CsHg(NO3)Cl2 (P63/mmc): calculated and measured properties

Band gap
- calculated, WC: 2.78 eV
- calculated, HSE: 4.88 eV
- calculated, GGA-PBEsol: 2.91 eV
- calculated, CAM-B3LYP: 8.35 eV
- calculated, LAK: 3.59 eV
- calculated, r2SCAN+rVV10: 3.60 eV
- calculated, mTASK: 4.38 eV
- calculated, HSE12s: 5.29 eV
- calculated, GW (G0W0 from r2SCAN): 6.07 eV
- calculated, r²SCAN: 3.45 eV
- calculated, optB88-vdW: 3.08 eV
- calculated, G0W0 from r2SCAN: 6.17 eV
- expt.: 3.1 eV